Li₂MnSe₂ [Fdd2, No. 43]; a study of an altermagnet's splitting in HSE06 (with r2SCAN+rVV10's k-mesh correction) (remark: from a coarse k-mesh); mean AM spin splitting at the HSE06 level 0.046 eV
Pb₃BrF₅ [Pmn2₁, No. 31]; DFT (PBE); total magnetic moment per atom 0.00 μ_B/atom
Ni2PdO4 [Cmmm]; r2SCAN+U; crystallographic density D_x 6.40 g cm⁻³
Sc₈Rh₇ [Pm3̄m, No. 221]; DFT (r2SCAN); volume 17.6 A^3/atom
AgAuGa₂O₄ [R3m, No. 160]; DFT (r2SCAN); total magnetic moment per atom 0.00 μ_B/atom
LiZr₂Tc [Fm3̄m, No. 225]; DFT (r2SCAN); volume 18.0 A^3/atom
Mn(HF₂)₂ [Fddd, No. 70]; r2SCAN+U+rVV10; volume 9.2 A^3/atom
NaSn₂P₂ [R3̄m, No. 166]; r2SCAN+rVV10; E_form -0.30 eV/atom
ordered W₀.₅Mo₀.₅B [I4₁md, No. 109]; DFT (PBE); crystallographic density D_x 11.99 g cm⁻³; energy relative to the most stable decomposition products -7 meV per atom; atomisation energy per atom 7.25 eV/atom; DOS(E_F) 0.32 per eV per atom
Nd₃HO₄ [Pmma, No. 51]; DFT (r2SCAN); volume 14.6 A^3/atom
Li2MgSiO4 [I-4]; DFT (r2SCAN); volume 10.3 A^3/atom; vs lab value: Li2MgSiO4 (P21/c): volume 10.51 Å³/atom (diffraction)
LiRuF₆ [R3̄, No. 148]; DFT (PBE); volume 14.3 A^3/atom
Ta3SBr7 [Cm]; r2SCAN+D3; crystallographic density D_x 6.83 g cm⁻³; energy relative to the most stable decomposition products -29 meV per atom
calcium fluorochloride [Pnma, No. 62]; DFT (PBE); volume 25.6 A^3/atom; vs lab value: CaClF (P4/nmm): volume 17.23 Å³/atom (diffraction)
Cs7Ni2F11 [I4/mmm]; r2SCAN+U; volume 20.9 A^3/atom
RbInO [C2/m, No. 12]; vdW-DF3-opt2; total magnetic moment per atom 0.00 μ_B/atom
RbTi₃PbBi₄ [P6/mmm, No. 191], without spin polarization; DFT (r2SCAN); crystallographic density D_x 7.60 g cm⁻³; atomisation energy per atom 3.30 eV/atom; DOS(E_F) 0.41 per eV per atom
YIrH₆ [R3̄m, No. 166]; DFT (r2SCAN); crystallographic density D_x 7.13 g cm⁻³; energy relative to the most stable decomposition products -43 meV per atom; atomisation energy per atom 3.68 eV/atom
Li2BeF4 [Fd-3m]; r2SCAN0; calculated min. direct gap 13.10 eV; crystallographic density D_x 2.92 g cm⁻³; energy relative to the most stable decomposition products 14 meV per atom
CsTlLu₂Se₄ [P2/m, No. 10]; HSEsol; calculated min. direct gap 2.35 eV; crystallographic density D_x 7.15 g cm⁻³; energy relative to the most stable decomposition products 39 meV per atom
potassium astatide [Pm3̄m, No. 221]; HSE06 under pressure (with r2SCAN+rVV10's cells and pressures); HSE06 hydrostatic gap deformation potential ∂E_g/∂ln V -1.50 eV; dE_g/d ln V of the lowest direct gap (HSE06) -2.26 eV
hexagonal nickel(II) telluride; DFT (PBE); calculated electronic band gap 0.00 eV
BaB2O4 [Pbca]; DFT (r2SCAN); volume 14.1 A^3/atom; vs lab value: BaB2O4 (R3c): volume 13.75 Å³/atom (98 K, diffraction)
stannite-type CZTS; hybrid DFT (HSE06); calculated min. direct gap 1.16 eV
BaWO₃(TeO₃) [R3, No. 146]; PBE0; calculated min. direct gap 5.30 eV; crystallographic density D_x 6.02 g cm⁻³; energy relative to the most stable decomposition products 175 meV per atom
KFeAs2 [Cm]; DFT (r2SCAN); calculated electronic band gap 0.00 eV
Sr₂CdGe [Fm3̄m, No. 225]; DFT (r2SCAN); total magnetic moment per atom 0.00 μ_B/atom
Si₂H₆S [Pnn2, No. 34]; r2SCAN+rVV10; crystallographic density D_x 1.30 g cm⁻³; energy relative to the most stable decomposition products 0 meV per atom; atomisation energy per atom 3.10 eV/atom
NaFe₂OsO₆ [R3, No. 146]; DFT (r2SCAN); calculated min. direct gap 1.00 eV
NpOF₂ [P6₃/mmc, No. 194]; r2SCAN+rVV10; crystallographic density D_x 10.17 g cm⁻³; atomisation energy per atom 6.24 eV/atom
lead tellurite [P4₁, No. 76]; DFT (r2SCAN); volume 17.3 A^3/atom; vs lab value: PbTeO3 (C2/c): volume 17.79 Å³/atom (diffraction)
RbCuMoS₄ [I4̄, No. 82]; r2SCAN+rVV10; calculated min. direct gap 1.75 eV